Calculated properties

We ran PET-MAD-S 1.6 (machine-learned potential) on trigonal ordered AgIn0.75Ga0.25O2 in P-3m1 and found that its Hill shear modulus is 29.41 GPa, its Young's modulus (Voigt–Reuss–Hill average) is 81.79 GPa, its stiffness matrix element C11 is 175.7 GPa, its stiffness matrix element C12 is 80.45 GPa, its stiffness matrix element C13 is 80.20 GPa and its stiffness matrix element C33 is 327.8 GPa. When rhombohedral LaPd2Sb (lanthanum palladium antimonide) in R-3m is calculated with PET-OMAD-S (machine-learned potential), the Hill shear modulus is 27.52 GPa, the Young's modulus (Voigt–Reuss–Hill average) is 74.83 GPa, the stiffness matrix element C11 is 150.2 GPa, the stiffness matrix element C12 is 76.41 GPa, the stiffness matrix element C13 is 64.29 GPa and the stiffness matrix element C33 is 105.5 GPa. When tetragonal Pb3SnSeTe3 in P4/mmm is calculated with GAM, the Hill shear modulus is 19.94 GPa, the Young's modulus (Voigt–Reuss–Hill average) is 49.41 GPa, the stiffness matrix element C11 is 58.66 GPa, the stiffness matrix element C12 is 28.22 GPa and the stiffness matrix element C13 is 8.93 GPa. We ran PBEsol on monoclinic BaSiSe3 in C2/m and found that its Hill shear modulus is 11.19 GPa, its Young's modulus (Voigt–Reuss–Hill average) is 29.79 GPa, its Poisson's ratio νH in the Hill approximation is 0.331, its polycrystalline longitudinal sound velocity is 3.030 km s⁻¹ and its S-wave velocity of the polycrystalline material is 1.523 km s⁻¹. When rhombohedral ordered Sn0.4Si0.2Ge0.4 in R3m is calculated with PET-OMat-S (machine-learned potential), the Hill shear modulus is 28.62 GPa, the Young's modulus (Voigt–Reuss–Hill average) is 71.57 GPa, the stiffness matrix element C11 is 87.09 GPa, the stiffness matrix element C12 is 25.69 GPa, the stiffness matrix element C13 is 26.27 GPa and the stiffness matrix element C33 is 100.7 GPa. We ran MACE-MPA-0 (machine-learned potential) on orthorhombic Ca-Ni-Ag compound CaNiAg in Imma and found that its Hill shear modulus is 29.96 GPa, its Young's modulus (Voigt–Reuss–Hill average) is 77.38 GPa, its Poisson's ratio νH in the Hill approximation is 0.291, its polycrystalline longitudinal sound velocity is 4.112 km s⁻¹, its S-wave velocity of the polycrystalline material is 2.231 km s⁻¹ and its θD from elastic constants is 277.7 K. When Cs2Rb2Au2HCl in P2/m is calculated with PET-OMat-S (machine-learned potential), the Hill shear modulus is 5.30 GPa, the Young's modulus (Voigt–Reuss–Hill average) is 13.46 GPa, the max. Γ phonon freq. (computed cell) is 470.1 1/cm, the formation energy referenced to the P2/m phases of Cs4Au2HCl and Rb4Au2HCl is 3.067 meV atom⁻¹, the Poisson's ratio νH in the Hill approximation is 0.270 and the polycrystalline longitudinal sound velocity is 1.982 km s⁻¹. When triclinic In2Ga2Al2SbAs5 in P1 is calculated with MACE-MPA-0 (machine-learned potential), the Hill shear modulus is 26.68 GPa, the Young's modulus (Voigt–Reuss–Hill average) is 69.42 GPa, the max. Γ phonon freq. (computed cell) is 330.4 1/cm, the formation energy referenced to the Cc phases of InGaAlAs3 and InGaAlSb3 is 6.857 meV atom⁻¹, the Poisson's ratio νH in the Hill approximation is 0.301 and the Vickers hardness predicted by an empirical model is 4.029 GPa. When monoclinic Rb2AuAgS2 (rubidium gold silver sulfide) in C2/m is calculated with PBEsol, the Hill shear modulus is 5.60 GPa, the Young's modulus (Voigt–Reuss–Hill average) is 15.02 GPa, the Poisson's ratio νH in the Hill approximation is 0.342, the polycrystalline longitudinal sound velocity is 2.268 km s⁻¹ and the S-wave velocity of the polycrystalline material is 1.113 km s⁻¹. When orthorhombic Ca4SeSF4 in Cmmm is calculated with PBE0, the Hill shear modulus is 23.35 GPa, the Young's modulus (Voigt–Reuss–Hill average) is 62.58 GPa, the max. Γ phonon freq. (computed cell) is 405.0 1/cm, the formation energy referenced to the I4/mmm phases of Ca2SeF2 and Ca2SF2 is 3.278 meV atom⁻¹, the Poisson's ratio νH in the Hill approximation is 0.340 and the polycrystalline longitudinal sound velocity is 5.346 km s⁻¹. When Ba2PBr in R-3m is calculated with PET-OMat-S (machine-learned potential), the Hill shear modulus is 14.63 GPa, the Young's modulus (Voigt–Reuss–Hill average) is 36.73 GPa, the stiffness matrix element C11 is 49.56 GPa, the stiffness matrix element C12 is 14.93 GPa, the stiffness matrix element C13 is 15.33 GPa and the stiffness matrix element C33 is 36.55 GPa. We ran PBEsol on tetragonal MnGa2O4 (manganese gallium oxide) in I-4 and found that its Hill shear modulus is 27.64 GPa, its Young's modulus (Voigt–Reuss–Hill average) is 75.19 GPa, its stiffness matrix element C11 is 108.4 GPa, its stiffness matrix element C12 is 83.46 GPa, its stiffness matrix element C13 is 79.04 GPa and its stiffness matrix element C33 is 106.4 GPa. We ran PET-OMat-S (machine-learned potential) on orthorhombic Ti-Ag-Zn-Al compound TiAgZnAl in Pmmm and found that its Hill shear modulus is 46.84 GPa, its Young's modulus (Voigt–Reuss–Hill average) is 121.5 GPa, its Poisson's ratio νH in the Hill approximation is 0.297, its polycrystalline longitudinal sound velocity is 5.044 km s⁻¹, its S-wave velocity of the polycrystalline material is 2.711 km s⁻¹ and its θD from elastic constants is 356.4 K. When Hf4Ta2Nb2SiGe3 in C2 is calculated with PET-OMat-S (machine-learned potential), the Hill shear modulus is 71.89 GPa, the Young's modulus (Voigt–Reuss–Hill average) is 187.1 GPa, the max. Γ phonon freq. (computed cell) is 339.5 1/cm, the formation energy referenced to the Immm phases of Hf2TaNbGe2 and Hf2TaNbSi2 is 0.99 meV atom⁻¹, the Poisson's ratio νH in the Hill approximation is 0.301 and the polycrystalline longitudinal sound velocity is 4.710 km s⁻¹. We ran MACE-MPA-0 (machine-learned potential) on trigonal ordered Hf1.5Zr0.5BS in P3m1 and found that its Hill shear modulus is 107.2 GPa, its Young's modulus (Voigt–Reuss–Hill average) is 262.9 GPa, its stiffness matrix element C11 is 313.5 GPa, its stiffness matrix element C12 is 102.1 GPa, its stiffness matrix element C13 is 86.24 GPa and its stiffness matrix element C33 is 268.6 GPa. We ran PET-OMAD-S (machine-learned potential) on tetragonal CuHg2GaS4 (copper mercury gallium sulfide) in I-4 and found that its Hill shear modulus is 21.96 GPa, its Young's modulus (Voigt–Reuss–Hill average) is 59.58 GPa, its stiffness matrix element C11 is 87.46 GPa, its stiffness matrix element C12 is 61.97 GPa, its stiffness matrix element C13 is 60.71 GPa and its stiffness matrix element C33 is 82.48 GPa. When hexagonal Zr4AuSnC2 (zirconium gold tin carbide) in P-6m2 is calculated with MACE-MPA-0 (machine-learned potential), the Hill shear modulus is 67.61 GPa, the Young's modulus (Voigt–Reuss–Hill average) is 176.0 GPa, the stiffness matrix element C11 is 246.4 GPa, the stiffness matrix element C12 is 102.8 GPa, the stiffness matrix element C13 is 95.31 GPa and the stiffness matrix element C33 is 249.5 GPa. We ran PBEsol on orthorhombic ZnGaAsO in Pca21 and found that its Hill shear modulus is 38.44 GPa, its Young's modulus (Voigt–Reuss–Hill average) is 100.8 GPa, its Poisson's ratio νH in the Hill approximation is 0.311, its polycrystalline longitudinal sound velocity is 4.950 km s⁻¹ and its S-wave velocity of the polycrystalline material is 2.592 km s⁻¹. We ran EAM (force field) on Ti2TaMo3 in Cmmm and found that its Hill shear modulus is 86.07 GPa, its Young's modulus (Voigt–Reuss–Hill average) is 224.9 GPa, its Poisson's ratio νH in the Hill approximation is 0.306, its polycrystalline longitudinal sound velocity is 5.698 km s⁻¹, its S-wave velocity of the polycrystalline material is 3.011 km s⁻¹ and its θD from elastic constants is 394.0 K. We ran SevenNet-l3i5 (machine-learned potential) on V2Pd5Pt in I4/mmm (remark: not the ground state) and found that its Hill shear modulus is 71.05 GPa, its Young's modulus (Voigt–Reuss–Hill average) is 189.4 GPa, its stiffness matrix element C11 is 298.8 GPa, its stiffness matrix element C12 is 104.5 GPa, its stiffness matrix element C13 is 158.6 GPa and its stiffness matrix element C33 is 257.9 GPa. We ran SevenNet-0 (machine-learned potential) on tetragonal Ba-Pt-Zn compound BaPt2Zn2 in I4/mmm and found that its Hill shear modulus is 20.03 GPa, its Young's modulus (Voigt–Reuss–Hill average) is 55.63 GPa, its stiffness matrix element C11 is 104.0 GPa, its stiffness matrix element C12 is 59.88 GPa, its stiffness matrix element C13 is 80.50 GPa and its stiffness matrix element C33 is 113.2 GPa. We ran PET-OMat-S+D3(BJ) (machine-learned potential) on CsRbLa2O4 in P-6m2 and found that its Hill shear modulus is 31.98 GPa, its Young's modulus (Voigt–Reuss–Hill average) is 82.84 GPa, its stiffness matrix element C11 is 149.6 GPa, its stiffness matrix element C12 is 54.59 GPa, its stiffness matrix element C13 is 28.59 GPa and its stiffness matrix element C33 is 101.8 GPa. When tetragonal Mo-Mn-Al compound MoMnAl in I4mm is calculated with MACE-MPA-0 (machine-learned potential), the Hill shear modulus is 80.45 GPa, the Young's modulus (Voigt–Reuss–Hill average) is 212.2 GPa, the stiffness matrix element C11 is 285.1 GPa, the stiffness matrix element C12 is 150.5 GPa, the stiffness matrix element C13 is 155.8 GPa and the stiffness matrix element C33 is 262.0 GPa. In experiments on Ge (Fd-3m), the shear modulus is 55.7 GPa (isotropic average), the Young's modulus is 132 GPa, the Poisson's ratio is 0.28, the Knoop hardness is 7.65 GPa and the longitudinal speed of sound is 5.32 km/s. When Ge in Cmcm is calculated with r2SCAN, the Hill shear modulus is 41.85 GPa, the Young's modulus (Voigt–Reuss–Hill average) is 101.9 GPa, the Poisson's ratio νH in the Hill approximation is 0.217, the Vickers hardness predicted by an empirical model is 6.320 GPa and the polycrystalline longitudinal sound velocity is 4.864 km s⁻¹. When NbMnGa in I4mm is calculated with PET-OMat-S (machine-learned potential), the Hill shear modulus is 43.61 GPa, the Young's modulus (Voigt–Reuss–Hill average) is 116.7 GPa, the stiffness matrix element C11 is 157.2 GPa, the stiffness matrix element C12 is 82.41 GPa, the stiffness matrix element C13 is 111.8 GPa and the stiffness matrix element C33 is 168.1 GPa. When AuInTe2 in I-42d is calculated with MACE-MPA-0 (machine-learned potential), the Hill shear modulus is 10.99 GPa, the Young's modulus (Voigt–Reuss–Hill average) is 30.39 GPa, the stiffness matrix element C11 is 52.23 GPa, the stiffness matrix element C12 is 38.22 GPa, the stiffness matrix element C13 is 39.22 GPa and the stiffness matrix element C33 is 50.98 GPa. When cubic Sc6Ga2C (scandium gallium carbide) in Fm-3m is calculated with r2SCAN, the Hill shear modulus is 56.29 GPa, the Young's modulus (Voigt–Reuss–Hill average) is 136.7 GPa, the stiffness matrix element C11 is 138.5 GPa, the stiffness matrix element C12 is 50.40 GPa, the stiffness matrix element C44 is 66.32 GPa and the Poisson's ratio νH in the Hill approximation is 0.214. When tetragonal NbZr4TiN6 (niobium zirconium titanium nitride) in P4mm is calculated with PET-OMat-S (machine-learned potential), the Hill shear modulus is 123.8 GPa, the Young's modulus (Voigt–Reuss–Hill average) is 317.8 GPa, the stiffness matrix element C11 is 413.6 GPa, the stiffness matrix element C12 is 212.7 GPa, the stiffness matrix element C13 is 121.8 GPa and the stiffness matrix element C33 is 456.3 GPa. When orthorhombic Na3SbS2Se2 in Fmm2 is calculated with PET-OMAD-S (machine-learned potential), the Hill shear modulus is 10.30 GPa, the Young's modulus (Voigt–Reuss–Hill average) is 26.77 GPa, the Poisson's ratio νH in the Hill approximation is 0.299, the polycrystalline longitudinal sound velocity is 3.184 km s⁻¹, the S-wave velocity of the polycrystalline material is 1.704 km s⁻¹ and the θD from elastic constants is 196.1 K. We ran PET-OMAD-S (machine-learned potential) on LaCu2Si2 in Fmmm and found that its Hill shear modulus is 63.66 GPa, its Young's modulus (Voigt–Reuss–Hill average) is 159.0 GPa, its max. Γ phonon freq. (computed cell) is 374.4 1/cm, its Poisson's ratio νH in the Hill approximation is 0.249, its polycrystalline longitudinal sound velocity is 5.423 km s⁻¹ and its S-wave velocity of the polycrystalline material is 3.135 km s⁻¹. When tetragonal ordered Cs0.5K0.5MgSb in P4mm is calculated with PET-OMat-S+D3(BJ) (machine-learned potential), the Hill shear modulus is 12.01 GPa, the Young's modulus (Voigt–Reuss–Hill average) is 30.34 GPa, the stiffness matrix element C11 is 50.56 GPa, the stiffness matrix element C12 is 8.67 GPa, the stiffness matrix element C13 is 13.25 GPa and the stiffness matrix element C33 is 27.01 GPa. When SrIn5 in F-43m is calculated with PET-OMAD-S (machine-learned potential), the Hill shear modulus is 8.81 GPa, the Young's modulus (Voigt–Reuss–Hill average) is 24.59 GPa, the stiffness matrix element C11 is 55.77 GPa, the stiffness matrix element C12 is 30.58 GPa, the stiffness matrix element C44 is 6.92 GPa and the Poisson's ratio νH in the Hill approximation is 0.395.